Calculated properties

CaPd2Si2 (I4/mmm, #139) / r2SCAN / frequency of the lowest Γ-point optical mode 111 cm⁻¹ / highest Γ-point phonon frequency without LO–TO splitting 383 cm⁻¹
Cu2InAlSeS3 (P1, #1) / r2SCAN / density ρ 4.49 g/cm3 / signed distance to the hull of all other phases (positive above) 25 meV/atom / crystal binding energy relative to isolated atoms 3.91 eV/atom
anti-CdI2-type tantalum hemicarbide / r2SCAN+rVV10 / magnetic moment per atom 0.00 μB per atom
TiMoN2 (Pnma, #62), (1 0 0) slab / r2SCAN / surface energy 1.92 J m-2
Fe5Ni3 (Cmmm, #65) / r2SCAN / minimum anti-site pair energy 0.18 eV
Zr2O (P-3m1), (0001) surface / r2SCAN / E_vac − EF 4.01 eV
Fe5Ni (Cmmm, #65), (1 5 1) slab / r2SCAN / E_vac − EF 4.38 eV
Ti2GeO6 (Ibam) / HSE06 / computed Eg (direct) 5.83 eV
Ti2Cu (I4/mmm, #139) / r2SCAN / density ρ 5.80 g/cm3 / signed distance to the hull of all other phases (positive above) -21 meV/atom / crystal binding energy relative to isolated atoms 4.54 eV/atom / density of states at the Fermi energy 0.45 per eV per atom
Ba3OsN3 (P6_3/m, #176), (0001) slab / HSE06, as a correction to r2SCAN+rVV10 / HSE06 depth of the valence band maximum below the vacuum level 2.57 eV / HSE06 electron affinity 2.08 eV
Hg2Cd3SeS4 (I-4m2, #119), P atom occupying a S lattice site / r2SCAN+rVV10, against HSE06's band edges / trap depth of the deepest defect level, relative to the nearest band edge 0.42 eV / donor ionisation energy (EC − ED) 0.62 eV / energy of the defect's acceptor level (E_VBM = 0) 0.42 eV
AgIn5Te8 (P-42m) / r2SCAN+rVV10 / formation enthalpy -0.40 eV/atom; vs observed: formation enthalpy = -507 kJ/mol, or -0.375 eV per atom (at 298 K, by electromotive force measurements)
Sc3IrO6 (R-3, #148), interstitial N atom / the study of a defect (r2SCAN, against HSE06's band edges) / ΔEf of the defect at midgap under optimal growth conditions for its formation 3.92 eV / interstitial formation energy at mid-gap (elemental reference) 2.89 eV
BiAs3Te6 (R3m, #160) / HSE06+D3 / magnetic moment per atom 0.00 μB per atom
CaCo2O4 (Pmmn) / r2SCAN+U / magnetic moment per atom 0.00 μB per atom
K4MgBr6 (R-3c, #167) / r2SCAN / average volume per atom 32.7 Å³ per atom
byströmite (magnesium antimonate), gap: G0W0, wavelength: 589, thickness: 500 / r2SCAN with independent particles and G0W0's gap, at 589 nm / index of refraction at λ = 589 nm (if hν is below the direct bandgap) 1.88 / birefringence at 589 nm (if below the direct band gap) 0.079
GeSeS (I2_12_12_1, #24) / G₀W₀@r2SCAN (with r2SCAN's spin-orbit coupling added) / computed lowest direct G₀W₀ quasiparticle gap including SOC 3.38 eV / computed energy of the minimum direct gap above Eg in G₀W₀ with SO coupling 0.25 eV
Ti16N (P-3m1, #164), spin-restricted / r2SCAN / density ρ 4.61 g/cm3 / crystal binding energy relative to isolated atoms 4.93 eV/atom / density of states at the Fermi energy 0.696 per eV per atom
strontium peroxide (I4/mmm, #139) / an optimally tuned hybrid (PBE-based, with a spin-orbit correction) / min. direct gap minus Eg (optimally tuned hybrid DFT) 0.00 eV
Ag16In15TaTe24Se8 (P1, #1) / r2SCAN+rVV10 / modulus of rigidity (G) 13 GPa / Young's modulus (Y) 36 GPa
Cs2AgAl3F12 (R-3m, #166) / r2SCAN+rVV10 / average volume per atom 14.4 Å³ per atom
InSb2Te (P4/mmm, #123) / r2SCAN+rVV10 / average volume per atom 29.2 Å³ per atom
PdInSb (F-43m, #216), (1 1 0) slab / r2SCAN / surface energy 0.62 J m-2